Calculated properties

Crystal  Space group  Case  measured  Theory  Remark  Result
Au2MnSn  Fm-3m, no. 225  -  -  PET-OMat-S (machine-learned potential)  -  average volume per atom 18.9 Å³/atom
CuTi3  Pm-3m, no. 221  -0.5% biaxial strain in the (110) plane  unstrained CuTi3 (P4/mmm): volume 15.53 Å³/atom (diffraction)  LDA  -  average volume per atom 14.5 Å³/atom
ScSb3Se6  R-3m  R3m order with 0% unlike pairs  -  r2SCAN+rVV10  -  enthalpy of formation -0.68 eV per atom
Hg3Zn3S4Se2  P3m1  -0.75% uniaxial strain along [11-20]  -  r²SCAN  -  average volume per atom 23.7 Å³/atom
Ga2ScAl3N4P2  Cm  -  -  CAM-B3LYP  -  calculated E_gap 3.84 eV
MnPt2  C2/m  -  -  optPBE-vdW  -  DOS within ~0.2 eV of E_F 0.740 states/eV per atom; largest local magnetic moment (spin contribution) 3.688 μ_B
ordered In0.25Al0.75N  Pm, no. 6  +3% biaxial strain in the (001) plane  -  GGA-PBEsol  -  lowest optical-branch frequency at the BZ center (negative for an imaginary mode) 138.2 1/cm; average high-frequency dielectric constant 5.429; n_∞ (orientational average) 2.330
CaIrFeGe2  I-4m2  -  -  GGA-PBEsol  -  DOS within ~0.2 eV of E_F 0.708 states/eV per atom; spin polarization near E_F -52.84 %; largest local magnetic moment (spin contribution) 0.889 μ_B; E_MAE (easy axis > 0) -0.178 meV per atom; uniaxial magnetocrystalline anisotropy constant K_u (positive for easy axis) -1.681 MJ/m³; orbital contribution to the magnetic moment of the most magnetic element -0.002 μ_B
Ni3Pd  I4/mmm, no. 139  no spin  -  HSE06  -  calculated E_gap 0.00 eV
S4Sr3Zn  P4/mmm, no. 123  -  -  PET-OMat-S+D3(BJ) (machine-learned potential)  -  elastic tensor component C44 23.63 GPa; ν_H 0.252; polycrystalline longitudinal sound velocity 5.018 km s⁻¹; aggregate shear-wave velocity V_S 2.891 km s⁻¹; Θ_D (elastic) 328.4 K
BaNbO6PbSc  R3, no. 146  -  -  HSE06  doubtful  enthalpy of formation -2.85 eV per atom
InSc6Zn5  Cmmm, no. 65  on the lattice of Sc6Zn5Al  -  GGA-PBEsol  -  DOS within ~0.4 eV of E_F 0.800 states/eV per atom
AuInNi2  P42/mmc, no. 131  -  -  r²SCAN  -  density 12.35 g/cm³; mean nearest-neighbour (NN) spacing 2.656 Å; cell length a 6.199 Å; c-axis length 6.009 Å
C4H9N7  P21/m  -  -  HSE06+D3(BJ)  -  average electron effective mass 1.95 mₑ
monoclinic Br4C  C2/c, no. 15  at 8 GPa  Br4C (C2/c) at ambient pressure: density 3.42 g/cm³  r2SCAN+D3(BJ)  -  cell length a 19.13 Å; cell parameter along the b axis 10.53 Å; c-axis length 18.73 Å; density 5.083 g/cm³; mean nearest-neighbour (NN) spacing 1.922 Å; smallest first-neighbour distance of carbon 1.916 Å
Hf2Sn  I4/mmm, no. 139  -  -  HSE06  -  enthalpy of formation -0.36 eV per atom
La2Mg2OSb2  I4/mmm, no. 139  -  -  r2SCAN+D3(BJ)-ATM  -  enthalpy of formation -1.56 eV per atom
Pb2Sn6Se7S  Cm  +2% biaxial strain in the (010) plane, other dimensions held  -  rev-vdW-DF2  -  calculated minimum vertical band gap 0.700 eV
ordered Hf0.5Ti0.5NbSi4  P2, no. 3  -  -  r²SCAN  -  DOS within ~0.4 eV of E_F 0.257 states/eV per atom
Ca3Ni8Cd  R3m  at 5 GPa  -  r²SCAN  -  cell length a 4.904 Å; c-axis length 24.17 Å; density 6.950 g/cm³; mean nearest-neighbour (NN) spacing 2.573 Å; mean Cd-site bond distance (CN = 16) 2.892 Å
CoO3Pt  Cmmm, no. 65  -  -  r²SCAN  -  reflectivity R(λ = 589 nm) 38.08 %; optical constant n at 589 nm 3.484; imaginary refractive index (589 nm) 1.549; optical constant n at 193 nm 1.825; imaginary refractive index (193 nm) 1.548
PtTaNbTe6  Cm  +3% biaxial strain in the (001) plane  -  r2SCAN+rVV10  -  average volume per atom 28.8 Å³/atom
ScCuS2O8  C2/m  -  -  GGA-PBEsol  -  median ħω of optical transitions 9.639 eV
Cu7Cd  Fm-3m  +1.5% uniaxial strain along [001]  -  HSE06  -  calculated E_gap 0.00 eV
kotulskite (PdTe)  P63/mmc, no. 194  -  volume 21.17 Å³/atom (diffraction)  HSEsol  -  average volume per atom 20.7 Å³/atom
Co2FeMnNi4  Pmm2, no. 25  -  -  SevenNet-0 (machine-learned potential)  -  incompressibility 164 GPa
Bi2LuY  P4/mmm, no. 123  -  -  HSEsol  -  average volume per atom 29.8 Å³/atom
NbO8Ti2V  P2/m, no. 10  +0.5% biaxial strain in the (001) plane  -  HSE06  -  total magnetic moment per atom 0.17 μB/atom
AuIn4Pd2  C2/m, no. 12  -  -  GGA-PBEsol  without LO-TO splitting  highest phonon wavenumber at q = 0 (without LO–TO splitting) 168 1/cm
Co2Ni5Sn  I4/mmm, no. 139  at 2.5 GPa  -  HSE06  -  calculated E_gap 0.00 eV
VTaMoIr  F-43m  -  -  HSE06  -  incompressibility 278 GPa
MgPb4SSe4  I4/m  +0.5% biaxial strain in the (001) plane  -  SG4  -  average electron effective mass 0.19 mₑ